Calculated properties

GGA-PBEsol run on rhombohedral Mn₂PBr in R3m finished: net magnetic moment = 0.49 μB per atom
PBE+D4 run on trigonal S in P3₁21 finished: energy relative to the Pm-3m structure = -422.2 meV/atom
GGA-PBEsol run on rhombohedral Zn₂Ca₃O₅ in R3̄m finished: theoretical band gap = 2.94 eV
GGA-PBEsol run on monoclinic FeCaSi₂O₆ in C2/c, ε_biax = +2% in the (100) plane finished: volume = 11.3 Å³ per atom [measured: unstrained FeCaSi2O6 (C2/c): volume 11.23 Å³/atom (100 K, diffraction)]
r2SCAN+rVV10 run on hexagonal GeS in P6₃mc (remark: doubtful: it relaxed to a cell whose proportions differ from the given one's by over 8%; without LO-TO splitting) finished: highest zone-center phonon frequency = 380 cm⁻¹
HSE06@PBE run on tetragonal Sn₃HfO₈ in P4̄m2 finished: theoretical smallest direct gap = 2.660 eV
PBE0 run on ε-GaSe finished: theoretical band gap = 2.31 eV [measured: band gap 2.01 eV (hexagonal layered, 300 K, photoluminescence)]
GGA-PBEsol run on trigonal SnCdCu₂O₄ in P3̄m1, under 5 GPa pressure finished: lattice constant a = 3.327 Å, lattice constant c = 11.45 Å, density = 6.386 g/cm³, mean distance to the nearest neighbour = 1.878 Å, shortest distance from Cu to its first shell of neighbours = 1.737 Å, longest distance from Cu to its first shell of neighbours = 1.836 Å
MACE-MPA-0 (machine-learned potential) run on NaCrSe2 in R-3m, +1.5% uniaxial strain along [1-100], other dimensions held finished: energy relative to the unstrained cell = 1.442 meV/atom, uniaxial stress, positive in tension = 1.426 GPa
GGA-PBEsol run on RuNiAl4 in I4/mmm, -1.5% biaxial strain in the (001) plane, other dimensions held finished: mean distance to the nearest neighbour = 2.469 Å, shortest distance from Ni to its first shell of neighbours = 2.469 Å, longest distance from Ni to its first shell of neighbours = 2.706 Å
GGA-PBEsol run on ZrS2 in I41/amd (remark: doubtful: the gap is so narrow that the bands may be crossed or inverted) finished: theoretical smallest direct gap = 0.522 eV
RPBE run on rhombohedral Sn₂Mg₂As₃ in R3m finished: density of states within about 0.2 eV of the Fermi level = 0.308 states/eV per atom